With hybrid DFT (HSE06), we obtain for SrMoO<sub>4</sub> (I4<sub>1</sub>/amd) an atomic volume of 16.9 Å3/atom. As measured, SrMoO4 (I41/a) has a volume of 14.55 Å³/atom (diffraction).
Calculations on AgCu<sub>2</sub>Sn<sub>5</sub> (Cm) with hybrid DFT (HSE06) yield a density of states within about 0.2 eV of the Fermi energy of 0.341 states/eV per atom.
With PET-OMat-S (machine-learned potential), we obtain for LaScRh<sub>2</sub>Te<sub>2</sub> (P-4m2) an atomic volume of 23.4 Å3/atom.
Calculations on C8H9NSe (P-1) with rVV10 yield a lattice parameter a of 6.036 Å, a cell parameter along the b axis of 7.887 Å, a c lattice constant of 8.642 Å, a calculated density of 1.682 g cm⁻³, a mean nearest-neighbour distance of 1.159 Å and a min. N–1NN distance of 1.041 Å.